Calculated properties

## chalcopyrite CdSiAs2
HSE06 results
computed largest gap near E_F: 1.425 eV
computed energy of the lowest unoccupied state relative to the highest occupied state: 1.425 eV
experiment: band gap 1.6 eV

## Na2PdH4 [I4/mmm, No. 139], neutral O in an interstitial position, 28-atom supercell
LDA results
computed largest gap near E_F: 2.135 eV
computed energy of the lowest unoccupied state relative to the highest occupied state: 2.135 eV

## Li2AlBS4 [I-4, No. 82]
HSE06 results
computed largest gap near E_F: 4.059 eV
computed energy of the lowest unoccupied state relative to the highest occupied state: 4.059 eV

## Sr3Ti2SnO9 [P-3m1, No. 164]
LDA results
computed largest gap near E_F: 2.487 eV
computed energy of the lowest unoccupied state relative to the highest occupied state: 2.487 eV

## Ag3Cu3P2S8 [P1, No. 1], substitutional Co on the Cu site (site 2 of 3), site fraction 1/6
GW (G0W0 from r2SCAN) results
computed largest gap near E_F: 0.926 eV
computed energy of the lowest unoccupied state relative to the highest occupied state: 0.926 eV
experiment: undoped Ag1.5Cu1.5PS4 (alloy, Pmn21): band gap 2.37 eV (diffuse reflectance)

## In2Al5As7 [R3m]
HSE06 results
computed largest gap near E_F: 1.733 eV
computed energy of the lowest unoccupied state relative to the highest occupied state: 1.733 eV

## CsSrF3 [P4/mbm], neutral F vacancy (4-fold site), 40-atom cell
HSE06 results
computed largest gap near E_F: 6.377 eV
computed energy of the lowest unoccupied state relative to the highest occupied state: 1.311 eV
total spin magnetic moment of the cell: 1 Bohr magnetons
maximum local spin moment: 0.027 Bohr magnetons

## MgCdZn2O4 [Cmmm, No. 65], substitutional N on the O site (next to 2 Cd, 2 Mg and 2 Zn), site fraction 1/16
HSE06 results
remark: doubtful
computed largest gap near E_F: 1.240 eV

## Mg2CdTeO6 [R3, No. 146], neutral Cd vacancy, 40-atom supercell
CAM-B3LYP results
computed largest gap near E_F: 2.830 eV
computed energy of the lowest unoccupied state relative to the highest occupied state: 2.293 eV
total spin magnetic moment of the cell: 2 Bohr magnetons
maximum local spin moment: 0.531 Bohr magnetons

## SrAl4O7 [C2/c, No. 15]
AM05 results
computed largest gap near E_F: 3.981 eV
computed energy of the lowest unoccupied state relative to the highest occupied state: 3.981 eV
experiment: SrAl4O7 (C2/c): optical gap 5.11 eV (powder, doped with 15% Dy3+, combustion synthesis, UV absorption)

## RbK2Bi [Fm-3m, No. 225], substitutional Sr on the Rb site, site fraction 1/8
HSE06 results
computed largest gap near E_F: 0.287 eV
maximum local spin moment: 0.060 Bohr magnetons

## wurtzite SiC, substitutional Rh on the Si site, site fraction 1/36
TPSSh results
remark: doubtful
computed largest gap near E_F: 1.444 eV
total spin magnetic moment of the cell: 0.500 Bohr magnetons
maximum local spin moment: 0.226 Bohr magnetons
experiment: undoped SiC (2H, P63mc): band gap 3.2 eV

## Bi3SbS3Te3 [Cm], neutral Cu interstitial, 30-atom cell
r2SCAN+D3(BJ) results
remark: doubtful
computed largest gap near E_F: 0.726 eV

## KNbO3 [Amm2], Ba substituting for K, 1 in 6
HSE06 results
computed largest gap near E_F: 2.947 eV
computed energy of the lowest unoccupied state relative to the highest occupied state: 0.000 eV

## KAgCl3 [C2/c, No. 15], neutral Cl vacancy (2-fold site), 30-atom supercell
r2SCAN+D3(BJ)-ATM results
remark: doubtful
computed largest gap near E_F: 3.000 eV

## AcScO3 [R-3c, No. 167], neutral Ac vacancy, 40-atom supercell
HSE06 results
computed largest gap near E_F: 5.126 eV
computed energy of the lowest unoccupied state relative to the highest occupied state: 0.043 eV
total spin magnetic moment of the cell: 3 Bohr magnetons
maximum local spin moment: 0.536 Bohr magnetons